Ba₃CdO₄ (Pm3̄m) by PBE → volumetric mass density 5.988 g/cm3, mean nearest-neighbor separation 2.732 Å, a 5.464 Å, avg. distance from Ba to its 6 NNs 2.732 Å, avg. distance from Cd to its 6 NNs 2.732 Å
PdRu (C2/m) by PBEsol → volumetric mass density 12.37 g/cm3, mean nearest-neighbor separation 2.611 Å, a 9.841 Å, unit-cell parameter b 2.710 Å, lattice constant c 4.712 Å, lattice angle β of the conventional cell 117.6 deg
Th3FePt2Pb3 (P-6) by r2SCAN → volumetric mass density 13.76 g/cm3, mean nearest-neighbor separation 2.916 Å, a 7.619 Å, lattice constant c 4.234 Å, avg. distance from Pt to its 9 NNs 3.034 Å, avg. distance from Fe to its 9 NNs 2.987 Å
In₅GaSbPAs₄ (Pm) by PBE → volumetric mass density 5.203 g/cm3, mean nearest-neighbor separation 2.621 Å, a 7.552 Å, unit-cell parameter b 4.339 Å, lattice constant c 10.68 Å, lattice angle β of the conventional cell 90.10 deg
HfTaZr₂Nb₄W₄ (Pmm2) by LDA → volumetric mass density 12.66 g/cm3, mean nearest-neighbor separation 2.803 Å, a 5.307 Å, unit-cell parameter b 5.379 Å, lattice constant c 7.575 Å, avg. distance from Hf to its 16 NNs 3.167 Å
ordered K₀.₅Na₀.₅Ta₀.₅Nb₀.₅O₃ (Pmmm) by PBEsol → volumetric mass density 5.744 g/cm3, mean nearest-neighbor separation 2.146 Å, a 3.966 Å, unit-cell parameter b 5.610 Å, lattice constant c 5.612 Å, avg. distance from K to its 12 NNs 2.813 Å
Ta₈C₅ (R3̄m) by PBEsol → volumetric mass density 14.95 g/cm3, mean nearest-neighbor separation 2.170 Å, a 6.195 Å, lattice constant c 15.11 Å, avg. distance from Ta to its 3 NNs 2.173 Å
MnP-type palladium monogermanide by PBEsol → volumetric mass density 9.397 g/cm3, mean nearest-neighbor separation 2.484 Å, a 5.721 Å, unit-cell parameter b 3.567 Å, lattice constant c 6.202 Å, avg. distance from Pd to its 10 NNs 2.720 Å; vs expt.: a = 5.8, b = 3.5 Å (powder, X-ray diffraction, on the paper's own axes)